Calculated properties

Li36Ni9Ge2O31 [C2] by r2SCAN+U → volume 9.0 Å³ per atom
MnRhAl₂ [I4/mmm] by GGA-PBEsol → volume 13.1 Å³ per atom
P2O2Te [Pna21] by r2SCAN+rVV10 → volume 20.3 Å³ per atom
Hf₂VAu [P4/nmm] by r²SCAN → volume 18.6 Å³ per atom
chromium(II) orthosilicate (Cr₂SiO₄) [Fddd] by r2SCANh → volume 10.9 Å³ per atom; vs experimental value: volume 10.89 Å³/atom (diffraction)
Fe₇Al [Pm3̄] by r²SCAN → volume 12.1 Å³ per atom
ZrNiAg₂ [Pmmm] by r²SCAN → volume 17.0 Å³ per atom
Fe₅Pt₂ [C2/m] by r²SCAN → volume 13.0 Å³ per atom
ZrNbN₃ [R3c] by r²SCAN → volume 12.2 Å³ per atom
AuGaHfO₃ [P2₁/c] by r²SCAN → volume 13.4 Å³ per atom
Y₂Mn₂O₅ [C2/m] by r2SCAN+U → volume 14.7 Å³ per atom
AgScIr₂O₆ [P1̄] by r²SCAN → volume 11.5 Å³ per atom
Ti₂Ta₄Cr₁₁Si [P3̄m1] by r²SCAN → volume 13.5 Å³ per atom
Cu₃Zn₂O₅ [P4₂/mmc] by r²SCAN → volume 11.2 Å³ per atom
CoNiPd₂ [I4/mmm] by r²SCAN → volume 13.0 Å³ per atom
NaFe4N4 [R-3m] by r²SCAN → volume 11.2 Å³ per atom